{"compound": "rock salt NbN", "method": "PW91", "density of states within about 0.2 eV of the Fermi level [states/eV per atom]": 0.505}
{"compound": "TiCr3N4", "space_group": "Pm-3m", "method": "DFT (PBE)", "remark": "doubtful", "density of states within about 0.2 eV of the Fermi level [states/eV per atom]": 0.507}
{"compound": "Ca2AuAgSb4", "space_group": "P-4m2", "method": "vdW-DF-cx+U", "density of states within about 0.2 eV of the Fermi level [states/eV per atom]": 0.471}
{"compound": "hcp Li", "system": "+2% axial strain along [11-20] at fixed cross-section", "method": "AM05", "density of states within about 0.2 eV of the Fermi level [states/eV per atom]": 0.496, "mean Fermi velocity [10⁵ m/s]": 7.615}
{"compound": "CuInO2", "space_group": "P4mm", "system": "in the CuGaO2 lattice", "method": "PBE+D3(BJ)", "density of states within about 0.2 eV of the Fermi level [states/eV per atom]": 0.328, "mean Fermi velocity [10⁵ m/s]": 5.260}
{"compound": "GdRh3B", "space_group": "Pm-3m", "system": "-3.6% axial strain along [001] at fixed cross-section", "method": "DFT (PBEsol)", "density of states within about 0.2 eV of the Fermi level [states/eV per atom]": 0.658, "spin polarisation near the Fermi level [%]": 0.14, "largest spin moment on one atom [μB]": 6.802, "energy relative to the unstrained cell [meV/atom]": 23.92, "uniaxial stress, positive in tension [GPa]": -15.36}
{"compound": "Hf3N2S3", "space_group": "P-62m", "method": "DFT (PBEsol)", "density of states within about 0.2 eV of the Fermi level [states/eV per atom]": 0.193}
{"compound": "In", "space_group": "Im-3m", "method": "DFT (PBE)", "density of states within about 0.2 eV of the Fermi level [states/eV per atom]": 0.462, "mean Fermi velocity [10⁵ m/s]": 15.15, "elastic constant C11 [GPa]": 33.47, "elastic constant C12 [GPa]": 33.99, "elastic constant C44 [GPa]": 8.93}
{"compound": "TaMoSeTe3", "system": "2D sheet, +2% in-plane uniaxial strain perpendicular to the shortest lattice vector, other dimensions fixed", "method": "rev-vdW-DF2", "density of states within about 0.2 eV of the Fermi level [states/eV per atom]": 0.750, "energy relative to the unstrained cell [meV/atom]": 3.422, "uniaxial stress, positive in tension [N/m]": 1.507}
{"compound": "ErSbO4", "space_group": "I-4m2", "method": "DFT (PBEsol)", "density of states within about 0.2 eV of the Fermi level [states/eV per atom]": 0.966, "spin polarisation near the Fermi level [%]": -100, "largest spin moment on one atom [μB]": 2.868}
{"compound": "CaCu5-type SrCu5", "space_group": "P6/mmm", "system": "(0001) in-plane biaxial strain of +4.5%, no out-of-plane cell relaxation", "method": "DFT (PBEsol)", "density of states within about 0.2 eV of the Fermi level [states/eV per atom]": 0.430}
{"compound": "HfZr", "space_group": "Pm-3m", "method": "r2SCAN meta-GGA", "density of states within about 0.2 eV of the Fermi level [states/eV per atom]": 1.906, "mean Fermi velocity [10⁵ m/s]": 3.659, "energy relative to the CuPt type structure [meV/atom]": 92.59}
{"compound": "MoGaAs", "space_group": "I4mm", "system": "ε_biax = +0.8% in the (110) plane", "method": "PW91", "density of states within about 0.2 eV of the Fermi level [states/eV per atom]": 0.226, "mean Fermi velocity [10⁵ m/s]": 3.579}
{"compound": "CrTiN2", "space_group": "P4/mmm", "system": "-3% axial strain in the [001] direction", "method": "r2SCAN meta-GGA", "density of states within about 0.2 eV of the Fermi level [states/eV per atom]": 0.298, "mean Fermi velocity [10⁵ m/s]": 6.098, "spin polarisation near the Fermi level [%]": -16.94, "largest spin moment on one atom [μB]": 2.613}
{"compound": "B1 ZrC", "method": "DFT (PBEsol)", "density of states within about 0.2 eV of the Fermi level [states/eV per atom]": 0.153, "mean Fermi velocity [10⁵ m/s]": 5.637}
{"compound": "Pb2TiNbO6", "space_group": "P4/mmm", "system": "at 5 GPa", "method": "WC", "density of states within about 0.2 eV of the Fermi level [states/eV per atom]": 0.229}
{"compound": "NaPd3", "space_group": "I4/mmm", "system": "ε_biax = +3% in the (001) plane", "method": "DFT (PBEsol)", "density of states within about 0.2 eV of the Fermi level [states/eV per atom]": 1.292, "mean Fermi velocity [10⁵ m/s]": 1.800, "energy relative to the unstrained cell [meV/atom]": 8.814, "mean in-plane stress, positive in tension [GPa]": 2.549}
{"compound": "HfTi3Si4", "space_group": "Pm", "system": "+3% biaxial strain in the (001) plane", "method": "r2SCAN meta-GGA", "density of states within about 0.2 eV of the Fermi level [states/eV per atom]": 0.290, "energy relative to the unstrained cell [meV/atom]": 23.64, "mean in-plane stress, positive in tension [GPa]": 8.130}
{"compound": "Li2BiNbO6", "space_group": "P4/m", "method": "DFT (PBEsol)", "density of states within about 0.2 eV of the Fermi level [states/eV per atom]": 0.038}
{"compound": "TaNbC2", "space_group": "P-6m2", "system": "+2.4% biaxial strain in the (11-20) plane", "method": "DFT (PBEsol)", "density of states within about 0.2 eV of the Fermi level [states/eV per atom]": 0.874, "mean Fermi velocity [10⁵ m/s]": 3.249}
{"compound": "Pt", "method": "DFT (PBEsol)", "density of states within about 0.2 eV of the Fermi level [states/eV per atom]": 1.777, "mean Fermi velocity [10⁵ m/s]": 4.330, "shear modulus (Hill average) [GPa]": 68.70, "Young's modulus (Hill average) [GPa]": 191.2, "elastic constant C11 [GPa]": 364.1, "elastic constant C12 [GPa]": 256.8, "experimental value": "shear modulus = 63 GPa, Young's modulus = 171 GPa (face-centered cubic), C11 = 348.7 GPa (single crystal, 300 K, inelastic X-ray scattering), C12 = 254 GPa (fcc)"}
{"compound": "Ti2CoCu", "space_group": "P4/mmm", "method": "DFT (PBE)", "density of states within about 0.2 eV of the Fermi level [states/eV per atom]": 1.156, "mean Fermi velocity [10⁵ m/s]": 2.744}
{"compound": "ScP2S4I", "space_group": "P4/mmm", "system": "under 4.5 GPa pressure", "method": "PBEsol+SOC", "density of states within about 0.2 eV of the Fermi level [states/eV per atom]": 0.276}
{"compound": "1T-TiSe2", "system": "ε_biax = -0.5% in the (0001) plane", "method": "r2SCAN meta-GGA", "density of states within about 0.2 eV of the Fermi level [states/eV per atom]": 0.248, "mean Fermi velocity [10⁵ m/s]": 4.078}
{"compound": "MoSi2-type TaNi2", "method": "DFT (PBEsol)", "density of states within about 0.2 eV of the Fermi level [states/eV per atom]": 0.441, "mean Fermi velocity [10⁵ m/s]": 4.173}
{"compound": "SiC", "space_group": "P3m1", "system": "under 2 GPa pressure", "method": "GFN1-xTB (tight binding)", "remark": "doubtful: it relaxed to a cell whose proportions differ from the given one's by over 8%", "density of states within about 0.2 eV of the Fermi level [states/eV per atom]": 0.202}
{"compound": "MoP", "space_group": "P-6m2", "system": "under +3.38% shear between [1-100] and [11-20]", "method": "revPBE", "density of states within about 0.2 eV of the Fermi level [states/eV per atom]": 0.414, "mean Fermi velocity [10⁵ m/s]": 5.910, "energy relative to the unstrained cell [meV/atom]": 5.455, "shear stress [GPa]": 3.483}
{"compound": "Co2Ag2In3Al3", "space_group": "Pm", "system": "ε_biax = -4.5% in the (001) plane", "method": "DFT (PBE)", "density of states within about 0.2 eV of the Fermi level [states/eV per atom]": 0.399}
{"compound": "Mn2FeCo", "space_group": "P4mm", "system": "ε_biax = -1.5% in the (110) plane", "method": "PW91", "density of states within about 0.2 eV of the Fermi level [states/eV per atom]": 1.005, "mean Fermi velocity [10⁵ m/s]": 1.869, "spin polarisation near the Fermi level [%]": 54.41, "largest spin moment on one atom [μB]": 2.566}
{"compound": "hexagonal ReB2", "space_group": "P6_3/mmc", "system": "under 4 GPa pressure", "method": "DFT (PBE)", "density of states within about 0.2 eV of the Fermi level [states/eV per atom]": 0.212}
{"compound": "Ag2MnSnS4", "space_group": "I-42m", "system": "(001) in-plane biaxial strain of +2%, no out-of-plane cell relaxation", "method": "DFT (PBEsol)", "remark": "doubtful", "density of states within about 0.2 eV of the Fermi level [states/eV per atom]": 0.070, "spin polarisation near the Fermi level [%]": 22.83}
{"compound": "NiCu7", "space_group": "C2/m", "system": "ε_biax = +1.2% in the (001) plane", "method": "DFT (PBEsol)", "density of states within about 0.2 eV of the Fermi level [states/eV per atom]": 0.381, "energy relative to the unstrained cell [meV/atom]": 2.926, "mean in-plane stress, positive in tension [GPa]": 3.648}